Computed values

## scandium tin nitride Sc3SnN2 (space group P6_3/mmc), P = 6 GPa
PBEsol results
volume: 14.1 Å³/atom

## scandium hafnium nitride ScHfN (space group P-6m2), P = 7.5 GPa
r2SCAN results
volume: 14.7 Å³/atom

## gallium sulfide Ga2S3 (space group I4_1md), ε_[001] = +1%, uniaxial
HSE06 results
volume: 24.9 Å³/atom
lab value: unstrained Ga2S3 (Cc): volume = 21.34 Å³/atom (294 K, diffraction)

## VRu intermetallic (space group Imma)
r2SCAN results
volume: 13.4 Å³/atom
lab value: VRu (Pm-3m): volume = 13.37 Å³/atom (diffraction)